tetragonal CsRb₃Pd₂H₈ (space group P4̄) by MACE-MPA-0 (machine-learned potential) -> volume 22.2 Å³/atom
monoclinic AgGaSe₂ (space group Cm) by HSE -> calculated band gap 0.00 eV; vs expt.: AgGaSe2 (I-42d): band gap = 1.7 eV (optical absorption edge)
orthorhombic HfZrMo₂Si₂ (space group Pmn2₁) by GGA-PBEsol -> bulk modulus 196 GPa
tetragonal RuIrNi₂Cu₈ (space group I4/mmm) by GGA-PBEsol -> elastic constant C33 228.2 GPa, elastic constant C44 115.1 GPa, Poisson's ratio (Hill average) 0.347, longitudinal speed of sound in a polycrystal 5.220 km/s, transverse speed of sound in a polycrystal 2.530 km/s, elastic Debye temperature 373.5 K
orthorhombic Ce₄Pt₃GeIn₂ (space group Amm2) by HSE -> volume 22.7 Å³/atom
WV4C5 (space group P3m1) by r²SCAN -> energy of formation -0.10 eV/atom
tetragonal MnPt₂Sb (space group I4/mmm) by OFR2 -> density of states within about 0.2 eV of the Fermi level 0.556 states/eV per atom, mean Fermi velocity 4.386 10⁵ m/s, spin polarisation near the Fermi level -10.39 %, largest spin moment on one atom 3.839 μB
rhombohedral perovskite KNbO₃, -4.5% biaxial strain in the (11-20) plane by GGA-PBEsol (remark: doubtful) -> hole mass (harmonic mean over directions) 1.413 m_e